Q: What does BLYP give for Ti2SiGe in P-6m2?
A: The DOS within ~0.4 eV of EF is 0.531 states/eV per atom.

Task: estimate the PBEsol+D3(BJ) result for Sb2SeTe2 in R3m.
Answer: theoretical Eg 0.17 eV
Experimentally, Sb2SeTe2 (alloy, R-3m) has a band gap of 0.24 eV (300 K, infrared transmission).

Task: estimate the DFT (LDA) result for a neutral O vacancy in Ba2LiOsO6 in Fm-3m (30-atom cell) (remark: doubtful).
Answer: DOS within ~0.4 eV of EF 0.517 states/eV per atom

Q: What does DFT (LDA) give for a (0001) slab of NiCo₂ in #164 (18.0 Å film)?
A: The work function φ is 5.52 eV.

Task: estimate the DFT-PBE result for a (112̄0) slab of FeCuSe₂ in #156 (3.9 Å film).
Answer: E_surf 0.30 J/m2

Task: estimate the DFT-PBE result for a V_Ti× center (site 2 of 2) in ordered Hf₀.₂₅Zr₀.₂₅Ti₀.₅N in #119 (32-atom cell, from the pure elements) (remark: doubtful: it includes the strain energy of another functional's geometry).
Answer: E_form 2.63 eV

Task: estimate the DFT-PBEsol result for a (112̄0) slab of AlGaNP in #156 (5.3 Å film).
Answer: E_vac − E_CBM 4.42 eV

Q: What does DFT (LDA) give for a (100) slab of ordered GaP₀.₄As₀.₆ in #44 (3.9 Å film) (remark: doubtful: it includes the strain energy of another functional's geometry)?
A: The E_surf is 0.71 J/m2.

Q: What does DFT (r2SCAN) give for a (010) slab of CrTi₃N₄ in #12 (7.4 Å film) (remark: doubtful)?
A: The work function φ is 3.46 eV.

Q: What does DFT (r2SCAN) give for Bi₂GeO₅ in #36?
A: The theoretical largest gap near EF is 3.009 eV and the theoretical HOMO-LUMO energy gap ΔEHL is 3.009 eV.
When Bi2GeO5 (orthorhombic, Cmc21) is measured, the optical gap is 3.35 eV (powder, nanostructure, from absorption edge near 370 nm, nanosheet microflowers, UV-vis diffuse reflectance).

Q: What does DFT-PBEsol give for Sn3Si in Fmm2?
A: The B0 is 40 GPa.

Q: What does Stillinger-Weber (force field) give for Zn₆Se₂STe₃ in #157?
A: The Hill-averaged shear modulus GH is 34.03 GPa, the VRH Young's modulus is 89.95 GPa, the maximum zone-centre phonon frequency ω_max of the modelled cell is 407.1 cm-1 and the ΔE_mix vs. P3m1 Zn₂SeTe and P3m1 Zn₂STe is -1.313 meV atom⁻¹.

Task: estimate the SevenNet-l3i5 (machine-learned potential) result for ordered Mg₂.₅Zn₀.₅SiO₅ in #12.
Answer: cell volume per atom 10.8 A^3/atom

Q: What does DFT-PBEsol give for Ir₃Co in #221?
A: The polycrystalline transverse sound velocity is 3.258 km s⁻¹ and the Debye temperature from elastic wave velocities is 456.3 K.

Q: What does DFT-PBE give for a (110) slab of Ga₂NiPt in #123 (6.4 Å film) (remark: doubtful)?
A: The DOS within ~0.2 eV of EF is 0.549 states/eV per atom.

Task: estimate the PET-OMAD-S (machine-learned potential) result for a S_C center (site 3 of 3) in Hf₂CN in #5 (1 in 9).
Answer: substitution energy E_sub 0.64 eV

Q: What does DFT-PBEsol give for Al3As2Sb in I-4m2?
A: The cell volume per atom is 24.9 A^3/atom.

Task: estimate the r²SCAN+rVV10 result for Sc2Ge2S5 in P-3m1.
Answer: a 3.760 Å, lattice parameter c 15.15 Å, volumetric mass density 3.541 g cm⁻³, mean distance to the closest neighbouring atom 2.589 Å and average interlayer spacing 15.15 Å

Q: What does DFT-PBE give for a (100) slab of ordered RuGe₀.₅Si₀.₅ (about 10 Å thick)?
A: The work function φ is 4.57 eV.

Task: estimate the HSE06@PBE result for a (0001) slab of ordered Si₀.₅Sn₀.₅ in #166 (20.6 Å film, hydrogen-capped).
Answer: E_vac − E_CBM 3.64 eV

Q: What does DFT-PBEsol give for a Cl_O center (next to 2 P) in cubic ZrP₂O₇ in #205 (1 in 28)?
A: The total spin moment per cell is 1 Bohr magnetons and the largest local magnetic moment (spin contribution) is 0.531 Bohr magnetons.

Q: What does rev-vdW-DF2 give for CdTl₄OCl₄ in #139?
A: The theoretical largest gap near EF is 2.238 eV and the theoretical HOMO-LUMO energy gap ΔEHL is 2.238 eV.

Q: What does DFT-PBEsol give for a V_Mo× center (site 2 of 2) in δ3-MoN (32-atom cell, Mo-rich)?
A: The E_form is 1.42 eV.

Task: estimate the DFT (LDA) result for a Hf_Y center (site 1 of 2) in Ni₂Y₂SiTe in #160 (1 in 8).
Answer: theoretical largest gap near EF 0.339 eV and theoretical HOMO-LUMO energy gap ΔEHL 0.000 eV